Computed values

[GW (G₀W₀@PBE)] AlP (P4₂/mnm), -1.5% (100) biaxial strain: computed VBM–CBM gap = 2.5 eV [experiment: unstrained AlP (F-43m): band gap 2.5 eV (4 K, excitonic edge of the indirect gap)]